Calculated properties

AM05 run on In3Ga3As2Sb4 (P3m1), neutral In interstitial, 36-atom cell, from the pure elements (remark: doubtful: it includes the strain energy of another functional's geometry) finished: formation enthalpy = 1.30 eV
HSE06 run on La3AgO6 (110) surface (P2/m, monoclinic), 9.5 Å thick film finished: average nearest-neighbor distance ⟨dNN⟩ = 2.155 Å, height difference between the highest and lowest nuclei in the film = 8.350 Å, minimum nearest-neighbour distance = 1.974 Å
LDA run on CsHSe (P21/m) finished: average electron effective mass = 0.33 m₀
PBEsol run on Y3PtAl3Si2 (P-62m, hexagonal) finished: cell length a = 6.841 Å, unit-cell parameter c = 4.196 Å, density ρ = 5.847 g/cc, average nearest-neighbor distance ⟨dNN⟩ = 2.728 Å, minimum nearest-neighbour distance = 2.652 Å
HSE06 run on Tl2TiFCl4 (P4/mmm, tetragonal), S_{Cl} center, 1 in every 16 substituted finished: calculated largest gap near EF = 2.162 eV, calculated E_gap (HOMO-LUMO) = 2.162 eV, net spin magnetisation per cell = 3 Bohr magnetons, largest single-site spin moment (m_max) = 0.757 Bohr magnetons
r²SCAN run on RbFeMo2O8 (P-3), (10-10) surface, 14.8 Å film (remark: not the ground state) finished: net magnetization = 0.42 Bohr magnetons per atom
r²SCAN run on ordered GaAs0.6Sb0.4 (100) surface (I-4m2, tetragonal), 8.3 Å thick film finished: EA = 4.03 eV
PBEsol run on Cs2AsTe3 (P2_1/c, monoclinic), V_{As} (q = 0) center, 24-atom supercell, referenced to the pure elements finished: formation enthalpy = 0.52 eV
PBEsol run on FeGeO3 clinopyroxene (C2/c), (001) surface, 10.0 Å film finished: density of states N(E) averaged over approximately EF ± 0.2 eV = 0.225 states/eV per atom, degree of spin polarisation around EF = -94.80 %, largest single-site spin moment (m_max) = 3.423 Bohr magnetons
r²SCAN run on Cd3S2Se (Fdd2, orthorhombic), Sb_{Se} center, 1 in every 4 substituted finished: substitution energy = 2.55 eV
SG4 run on PdAu2In6 (Immm), (001) surface, 6.9 Å film (remark: doubtful: it includes the strain energy of another functional's geometry) finished: surface energy γ = 0.79 J m⁻²
r²SCAN run on CaTi2O4 (Cmcm, orthorhombic) finished: shear modulus (VRH average) = 100.7 GPa, Young's modulus (Voigt–Reuss–Hill average) = 258.1 GPa, VRH Poisson's ratio = 0.282, aggregate compressional wave velocity VP = 8.644 km/s, transverse elastic wave velocity in the polycrystal = 4.762 km/s, Debye temperature ΘD from the average sound velocity = 717.5 K
DD-PBE0 run on Sr2InSbO6 (C2/m, monoclinic), N_{O} center (3-fold site), 1 in every 18 substituted finished: calculated largest gap near EF = 3.209 eV, calculated E_gap (HOMO-LUMO) = 3.209 eV, net spin magnetisation per cell = 1 Bohr magnetons, largest single-site spin moment (m_max) = 0.724 Bohr magnetons [experiment: undoped Sr2InSbO6 (P21/c): band gap = 4.2 eV (powder, diffuse reflectance)]
WC run on baddeleyite-type titanium(IV) oxide (010) surface (P2_1/c, monoclinic), 9.7 Å thick film finished: EA = 2.14 eV [experiment: TiO2 (phase not stated): electron affinity = 4.1 eV (from conduction band minimum versus vacuum)]
SG4 run on Ti2WB2, film with its surfaces parallel to the (100) planes, approximately 9 Å thick, indexed in the ordered unit cell, with Sc on the outermost Ti sites finished: work function φ = 3.28 eV
r²SCAN run on LiNbO3-type magnesium titanium trioxide, Cr_{Ti} center, 1 in every 8 substituted finished: cell length a = 5.060 Å, unit-cell parameter c = 13.69 Å, avg. dopant–NN distance (3 neighbors) = 1.832 Å, volumetric strain based on volume per atom = -0.711 %
PBEsol run on NiSnBi, film with its surfaces parallel to the (11-20) planes, ca. 8 Å thick, in the ordered crystal's own setting finished: work function φ = 4.38 eV
r²SCAN run on In5AlN3As3 (Cm), Si substituting for As (site 2 of 3), 1 in 9 finished: cell length a = 14.66 Å, b lattice parameter = 3.814 Å, unit-cell parameter c = 8.852 Å, avg. dopant–NN distance (4 neighbors) = 2.550 Å, volumetric strain based on volume per atom = -0.272 %
HSE06 run on YAlGeO5 (Pbam, orthorhombic), Zn_{Al} center, 1 in every 4 substituted (remark: doubtful: it includes the strain energy of another functional's geometry) finished: substitution energy = 6.82 eV
SOGGA run on WFe2Ni (100) surface (I-4m2, tetragonal), 7.2 Å thick film finished: work function φ = 4.71 eV
N12 run on TiRh8, (110) film, about 11 Å thick ({100} on the underlying cubic axes), with Pd for the outermost Rh finished: density of states N(E) averaged over approximately EF ± 0.2 eV = 1.130 states/eV per atom
MACE-MPA-0 (machine-learned potential) run on Zr5O8 (R-3m, rhombohedral) finished: E_f = -2.98 eV per atom
r²SCAN run on SrIr2As2 (100) surface (I4/mmm, tetragonal), 4.0 Å thick film finished: density of states N(E) averaged over approximately EF ± 0.2 eV = 0.876 states/eV per atom
LDA run on Y3Ru2Zn (P4/mmm, tetragonal) (remark: doubtful: it includes the strain energy of another functional's geometry) finished: E_f = -0.31 eV per atom
PET-OMat-S (machine-learned potential) run on Sr3Zn3Si2Ge (R32, rhombohedral) finished: shear modulus (VRH average) = 34.62 GPa, Young's modulus (Voigt–Reuss–Hill average) = 83.51 GPa, largest normal-mode wavenumber at the simulation cell's Brillouin-zone center = 300.8 cm-1, SrZnSi–SrZnGe mixing energy (P-6m2 endmembers as reference) = -0.696 meV/atom, VRH Poisson's ratio = 0.206, aggregate compressional wave velocity VP = 4.610 km/s
r²SCAN run on Sr3LaTaAl3O12 (Amm2, orthorhombic), Sn_{Al} center (site 2 of 2), 1 in every 6 substituted finished: cell length a = 3.898 Å, b lattice parameter = 10.99 Å, unit-cell parameter c = 11.00 Å, avg. dopant–NN distance (6 neighbors) = 2.020 Å, volumetric strain based on volume per atom = 2.661 %
HSE06 run on Rh2Pt (0001) surface (P-3m1, trigonal), 19.9 Å thick film finished: density of states N(E) averaged over approximately EF ± 0.2 eV = 1.050 states/eV per atom
r²SCAN run on Pb4Sn3S6Se (Cm, monoclinic) finished: cell length a = 14.04 Å, b lattice parameter = 4.192 Å, unit-cell parameter c = 12.80 Å
rev-vdW-DF2 run on Hf2ZrSnSe3S5 (P1, triclinic) finished: Hf2ZrSnSe8–Hf2ZrSnS8 mixing energy (C2/m endmembers as reference) = -4.173 meV/atom
r2SCAN+D3(BJ)-ATM run on Ca4Cu3Al (Pmm2, orthorhombic), V_{Al} (q = 0) center, supercell size: 32 atoms finished: density of states N(E) averaged over approximately EF ± 0.4 eV = 0.626 states/eV per atom
r²SCAN run on Sc4Ru3Si (P4/mmm), (110) surface, 4.6 Å film finished: work function φ = 4.28 eV
r²SCAN run on α-elemental tin (Fd-3m, cubic) finished: density of states N(E) averaged over approximately EF ± 0.4 eV = 0.060 states/eV per atom